| formula | space group | case | method | volume [Å3/atom] | expt. |
|---|---|---|---|---|---|
| intermetallic W₃Mo₄ | No. 69 | - | EAM (force field) | 16 | - |
| Fe2CoPt3Ni2 | Pmm2 | +1% biaxial strain in the (001) plane | EAM (force field) | 12 | - |
| Zr6AlSiC4 | P-6m2 | - | WC | 15 | - |
| LiTe₂O₆ | No. 227 | - | PBEsol | 15 | - |
| SnSi₄C₂Ge₃ | No. 8 | -2% biaxial strain in the (001) plane | GFN1-xTB (tight binding) | 18 | - |
| CaCd2Sb2 | P-3m1 | - | PBEsol+D3(BJ) | 26 | volume 28.44 Å³/atom (diffraction) |
| intermetallic Mn₆IrPd | No. 187 | - | PBEsol | 11 | - |
| InGa2Al2As5 | R3m | - | PBE | 25 | - |
| platinum iridium germanide (PtIrGe₂) | No. 26 | +0.8% biaxial strain in the (001) plane | PET-OMat-S (machine-learned potential) | 17 | - |
| intermetallic PdAu₄ | No. 12 | -3% biaxial strain in the (010) plane | EAM (force field) | 16 | - |
| magnesium cadmium zinc sulfide (Mg₂CdZnS₄) | No. 121 | +2.4% biaxial strain in the (001) plane | LDA | 22 | - |
| pyrochlore bismuth tin oxide | No. 227 | -2% uniaxial strain along [001] | PBE | 14 | - |
| tungsten monophosphide (WP) | No. 187 | - | PBE | 15 | WP (Pnma): volume 14.39 Å³/atom (diffraction) |
| ZrTa2C3 | P-3m1 | +3.6% biaxial strain in the (0001) plane | PET-OMat-S (machine-learned potential) | 12 | - |
| potassium hexabromoselenate(IV) (K₂SeBr₆) | No. 225 | -1% uniaxial strain along [110] | PBE | 34 | unstrained K2SeBr6 (Fm-3m): volume 30.91 Å³/atom (diffraction) |
| Si₂GeSn | No. 25 | +3% uniaxial strain along [001] | PET-OMAD-S (machine-learned potential) | 24 | - |